Calculated properties

Compound; Symmetry; System; Method; Result; lab value
SrOs2Ge2; I4/mmm; -; DFT (r2SCAN); "crystallographic density Dx 10.65 g/cm^3; energy relative to competing phases 82 meV atom⁻¹; atomisation energy per atom 5.42 eV per atom; DOS(EF) 0.52 per eV per atom"; -
Hg₂P₂Se₆; R-3; -; r²SCAN+rVV10; magnetic moment per atom 0.00 μB/atom; -
Cs₃LiSi₅; Imm2; nonmagnetic calculation; DFT (r2SCAN); average volume per atom 36.1 Å3/atom; -
CaIr2P2; P3221; -; DFT (PBE); average volume per atom 18.2 Å3/atom; volume = 17.74 Å³/atom (diffraction)
Rb2LiScSb2; Pccm; -; DFT (r2SCAN); "crystallographic density Dx 3.71 g/cm^3; energy relative to competing phases -52 meV atom⁻¹; atomisation energy per atom 2.89 eV per atom"; -
Ni9Ga; P-1; -; DFT (PBE); "crystallographic density Dx 8.93 g/cm^3; energy relative to competing phases 12 meV atom⁻¹; atomisation energy per atom 4.65 eV per atom; DOS(EF) 1.62 per eV per atom"; -
ZrCu2Cd; Fm-3m; (111) surface; DFT (r2SCAN); surface energy per unit area 1.73 J/m2; -
VOF; P2₁3; -; DFT (PBE); "G 78 GPa; tensile modulus 203 GPa"; -
BaMgHgAs₂; I-4m2; -; hybrid DFT (HSE06); computed VBM–CBM gap 0.51 eV; -
ordered Na₀.₂₅Li₀.₇₅N; Cmmm; nonmagnetic calculation; DFT (r2SCAN); "crystallographic density Dx 2.22 g/cm^3; atomisation energy per atom 3.42 eV per atom; DOS(EF) 0.19 per eV per atom"; -
LaPtCu; P6₃/mmc; -; DFT (r2SCAN); "crystallographic density Dx 10.22 g/cm^3; atomisation energy per atom 5.31 eV per atom; DOS(EF) 0.594 per eV per atom"; -
TiGa; Cmcm; -; DFT (r2SCAN); "elastic bulk modulus 120 GPa; G 56 GPa; tensile modulus 145 GPa"; -
Ir₂MnAl; P4/mmm; -; DFT (r2SCAN); ΔEf -0.74 eV per atom; -
Li5CuSe3; Imm2; -; DFT (r2SCAN); average volume per atom 17.3 Å3/atom; -
ThHfBr₈; C2; -; r²SCAN+rVV10; "energy relative to competing phases 73 meV atom⁻¹; atomisation energy per atom 4.19 eV per atom"; -
Ti₂Ru₄ZnAl; P4/mmm; -; DFT (r2SCAN); average volume per atom 13.9 Å3/atom; -
PdPtBr₄; P-1; -; r²SCAN+rVV10; "crystallographic density Dx 6.39 g/cm^3; energy relative to competing phases 22 meV atom⁻¹; atomisation energy per atom 3.07 eV per atom"; -
V₂SBrCl; P-3m1; -; r²SCAN+rVV10; ΔEf -1.39 eV per atom; -
Cs₂LiGdCl₆; Fm-3m; -; r²SCAN+rVV10; "crystallographic density Dx 3.76 g/cm^3; energy relative to competing phases -27 meV atom⁻¹; atomisation energy per atom 4.05 eV per atom"; -
CsCr₃As₃; P2₁/m; -; DFT (r2SCAN); average volume per atom 25.5 Å3/atom; -
ordered Zr₀.₅Ti₀.₅Be₂; F-43m; nonmagnetic calculation; DFT (r2SCAN); ΔEf -0.12 eV per atom; -
orthorhombic SrSnO₃; Pnma; -; DFT (r2SCAN); average volume per atom 13.3 Å3/atom; volume = 13.07 Å³/atom (diffraction)
CuGaCl₄; P-42c; -; hybrid DFT (HSE06); average volume per atom 27.1 Å3/atom; volume = 24.90 Å³/atom (288 K, diffraction)
K3PbF7; Cm; -; DFT (r2SCAN); "energy required to liberate one F₂ molecule 4.49 eV per molecule; weight fraction released as F₂ in the first step 4.2 %"; -